DFT results

Fe2PtNi5 (#65), +1.5% biaxial strain in the (001) plane
functional: DFT (LDA)
calculated E_gap: 0.00 eV

zinc cyanamide (ZnCN2) (#166)
functional: rev-vdW-DF2
volume: 10.7 Å^3/atom
measured: ZnCN2 (I-42d): volume 13.16 Å³/atom (293 K, diffraction)

BeHg3Te4 (#115)
functional: DFT-PBEsol
E_form: -0.15 eV/atom

ordered SnS0.2Se0.8 (#12), at 6 GPa
functional: WC
reflectance at 589 nm: 67.49 %
refractive index n (λ = 589 nm): 4.516
extinction coefficient κ (λ = 589 nm): 5.015
refractive index n (λ = 193 nm): 1.086
extinction coefficient κ (λ = 193 nm): 1.865

Sb4Te4Se3S (#1)
functional: DFT-PBEsol
cell length a: 7.282 Å
lattice parameter b: 7.589 Å
c-axis lattice parameter: 7.820 Å
mass density: 6.068 g/cm^3
mean distance to the closest neighbouring atom: 2.647 Å
min. Se–1NN distance: 2.588 Å

Ga4Al2P3As3 (#6), +2.4% uniaxial strain along [100]
functional: DFT (LDA)
remark: doubtful
CBM effective mass: 0.18 m0

V2PdSi2 (P4/mbm), -1.5% biaxial strain in the (001) plane
functional: PET-OMat-S (machine-learned potential)
volume: 13.5 Å^3/atom

Cu6Sn (#166)
functional: DFT-r2SCAN
mass density: 9.144 g/cm^3
mean distance to the closest neighbouring atom: 2.458 Å
cell length a: 4.159 Å
c-axis lattice parameter: 18.18 Å
average distance from the Sn site to its 8 nearest neighbors: 2.612 Å

CaRu2BGe2 (#123)
functional: HSEsol
calculated E_gap: 0.00 eV

Ca3Sn2O7 (#139)
functional: DFT-PBEsol
remark: without LO-TO splitting
highest phonon wavenumber at q = 0 (without LO–TO splitting): 767 cm⁻¹

WAu5Pd2 (#69)
functional: MACE-MPA-0 (machine-learned potential)
volume: 17.2 Å^3/atom

Hg6S5Te (#5)
functional: DFT-r2SCAN
average distance from the Hg site to its 4 nearest neighbors: 2.616 Å